Simulation summary

compound; symmetry; case; method; remark; formation energy [eV per atom]; measured
BaAg2Sb2; I4/mmm; -; MACE-MPA-0 (machine-learned potential); -; -0.5; -
MoSi2-type Au2Al; -; -; PBEsol; -; -0.4; Au2Al (γ): formation enthalpy -104.7 kJ/mol
tetragonal Zn4S2TeSe; I-4; 1 + 1 superlattice; HSE06; -; -0.8; -
CsRbZn2Sb2; P-3m1; -; PBEsol; -; -0.4; -
orthorhombic strontium sulfide SrS3; Aea2; -; r2SCAN; -; -1.2; -
BeHgSi2As4; I-4; -; HSE06; -; -0.2; -
CsKCAs2; Cm; 3 + 3 superlattice; PBEsol; -; 0.1; -
monoclinic zirconium tantalum molybdenum sulfide ZrTa2MoS8; Cm; -; LDA; doubtful: it includes the strain energy of another functional's geometry; -1.4; -
tetragonal intermetallic Zr2Co; I4/mmm; -; r2SCAN; -; -0.2; Zr2Co (I4/mcm): formation enthalpy -79.3 kJ/mol (by direct synthesis calorimetry)
monoclinic Sc2SeSF2; P2_1/m; 4 + 4 superlattice; PET-MAD-S 1.6 (machine-learned potential); -; -2.9; -
orthorhombic aluminum indium selenide AlInSe2; Pmmn; 2 + 2 superlattice; HSE06; -; -0.6; -
rhombohedral vanadium molybdenum silicide V3Mo3Si2; R32; 1 + 1 superlattice; r²SCAN+SOC; -; -0.5; -
AgAuC2O6; R32; 2 + 2 superlattice; PBEsol; -; -0.8; -
trigonal nickel tin antimonide Ni6SnSb; P-3m1; 2 + 2 superlattice; r2SCAN; -; -0.1; -
monoclinic silver indium gallium oxide Ag2InGaO4; P2/c; 2 + 2 superlattice; SevenNet-l3i5 (machine-learned potential); -; -1.1; -
MoWIrCo; P4/mmm; 1 + 1 superlattice; PBEsol; -; -0.1; -